First-principles data

- In1 Ti2 W1 (P4/mmm): r2SCAN+rVV10 net moment 0.00 μB/atom
- Fe3 Sn1 (Pmmn): r2SCAN meta-GGA net moment 2.02 μB/atom; vs lab value: Fe3 Sn1 (P63/mmc): net moment = 1.7 μB/atom (at 2 K, by SQUID magnetometry, on a single crystal)
- TiP2 (Pnma), (101) surface: r2SCAN meta-GGA surface energy 1.17 J/m2
- Cd3 Hg1 Se4 (P-43m), neutral vacant selenium site (Va_Se): r2SCAN+rVV10 change of the net moment by a vacancy 0.00 μB
- β-ZrSi (Cmcm): r2SCAN meta-GGA mean energy of a set of vacancies 2.39 eV
- La3Zn4Ga4 (Immm), (110) surface: r2SCAN meta-GGA surface energy 1.11 J/m2
- B4 W1 Y1 (Pbam): r2SCAN+rVV10 bulk modulus 232 GPa
- Mg1 S2 Zn1 (Pna2_1): G₀W₀@r2SCAN (with r2SCAN's spin-orbit coupling added) theoretical least direct gap by G0W0 with spin-orbit coupling 4.62 eV, theoretical excess of the least direct gap over the band gap by G0W0 with spin-orbit coupling 0.00 eV
- trirutile Ta2VO6, neutral vacant oxygen site (Va_O), O-rich: r2SCAN meta-GGA defect formation energy 6.68 eV
- BaAg2GeS4 (I-42m): r2SCAN+rVV10 energy of formation -0.93 eV/atom
- Bi7 Co1 Ni8 Y8 (F-43m): r2SCAN meta-GGA volume 22.1 Å³/atom
- Mn1 Sb2 Ti5 (I4/mcm): r2SCAN meta-GGA volume 17.7 Å³/atom
- Na2GeTeO6 (P-31c), neutral O vacancy: r2SCAN meta-GGA change of the net moment by a vacancy 0.00 μB
- B1 N1 Zr3 (001) (Cmcm): r2SCAN meta-GGA work function 3.55 eV
- In1 Se2 (C2/m): r2SCAN+rVV10 bulk modulus 34 GPa
- PtAs (P-3m1), interstitial C: DFT (PBEsol) binding energy of one added C atom -3.01 eV, volume that one added C atom takes up 7.5 Å³, change of the cell's net moment with one C atom added 0.00 μB
- TiNb3N6 (P21/m): r2SCAN meta-GGA bulk modulus 261 GPa
- Dy3 Ga1 O6 (Cmc2_1): r2SCAN meta-GGA density 8.21 g/cm³, energy above competing phases -2 meV/atom
- BaIn (Pm-3m), (110) surface: r2SCAN meta-GGA work function 2.72 eV
- B1 zirconium carbide, no spin: r2SCAN meta-GGA energy of formation -1.00 eV/atom; vs lab value: ZrC (Fm-3m): formation enthalpy = -207.1 kJ/mol, or -1.073 eV/atom (298 K)
- Ti5Ge2Si2 (Cmce): r2SCAN meta-GGA energy of formation -0.75 eV/atom
- α-MgPd3 (116): r2SCAN meta-GGA surface energy 1.53 J/m2
- Cd1 Cu2 Ge1 Se1 Te3 (Cm): HSE06+D3 net moment 0.00 μB/atom
- Ir1 Sr3 (010) (Pnma): vdW-DF-cx surface energy 0.47 J/m2
- K1 Ni2 Si1 (Pmmn): r2SCAN meta-GGA theoretical band gap 0.00 eV
- C3 Ga2 Hf5 (R-3m), neutral vacant gallium site (Va_Ga): r2SCAN meta-GGA change of the net moment by a vacancy 0.00 μB
- Mo7 Rh1 Se16 (P1): r2SCAN+rVV10 density 6.79 g/cm³, energy above competing phases 93 meV/atom, cohesive energy 4.43 eV/atom
- Al1 As1 Ga2 Se3 (P1), neutral vacant aluminum site (Va_Al), Al-rich: r2SCAN meta-GGA defect formation energy 3.86 eV
- BaZr(BO3)2 (barium zirconium borate) (R-3): r2SCAN meta-GGA volume 13.2 Å³/atom; vs lab value: BaZr(BO3)2 (R3c): volume = 13.07 Å³/atom (diffraction)
- BiZn15V16O48 (P1): r2SCAN+U (remark: the magnetic order is undecided) largest atomic moment 1.44 μB, magnetisation 0.23 T, lead of parallel spins over the best other order 0.0 meV per magnetic atom
- Ni3 Np2 Si1 (P6_3/mmc): r2SCAN meta-GGA energy of formation -0.50 eV/atom
- Na2 Se2 Zn1 (Ibam): r2SCAN+rVV10 shear modulus 13 GPa, Young's modulus 35 GPa